GaInCu2S4 (#82), neutral native S interstitial (S_i), 32-atom cell, from the pure elements | MACE-MPA-0 (machine-learned potential) | E_form: 1.82 eV
Sn2Ge2TeS5 (#4) | optB88-vdW (remark: doubtful: it includes the strain energy of another functional's geometry) | ΔHf: -0.43 eV atom⁻¹
Mg3ICl5 (P31m), neutral Mg-on-Cl antisite (site 1 of 2), 27-atom cell, from the pure elements | PET-OMat-S+D3(BJ) (machine-learned potential) | E_form: 5.21 eV
PtIrSi2 (100) (#31), 7.1 Å film | vdW-DF-cx | work function Φ: 5.03 eV
TiSi2TaC4 (#156) | PBE | average DOS within approximately ±0.4 eV of the Fermi level: 0.255 states/eV per atom
W2SSe2Te (#156) | HSE06@PBE | calculated largest gap near EF: 1.001 eV | calculated energy gap between occupied and unoccupied states: 1.001 eV
ReMoNbS6 (#8), 2D sheet, 3 layers | r2SCAN+D3(BJ) | electron effective mass m*: 0.69 m_e
GaS (R-3m), sheet, 3 layers | r2SCAN+D3(BJ) | E_vac − E_CBM: 3.70 eV
ordered Sn0.25Ge0.375Si0.375 (#1), substitutional Al on the Si site (AlSi) (site 4 of 6), 1 in 12 | PET-OMat-S (machine-learned potential) | ΔE_sub: -0.16 eV
Cu2Sb2Se5 (P-3m1) | PBE+D3(BJ) | average volume per atom: 21.3 Å³/atom
Al2GaInN4 (11-20) (#156), 4.8 Å film | PBE | ionization energy: 5.34 eV
sphalerite zinc selenide (110), 4.0 Å film | HSE06@PBE | E_vac − E_CBM: 3.06 eV [expt.: electron affinity = 4.12 eV ((110) face, photoemission ionisation energy minus band gap)]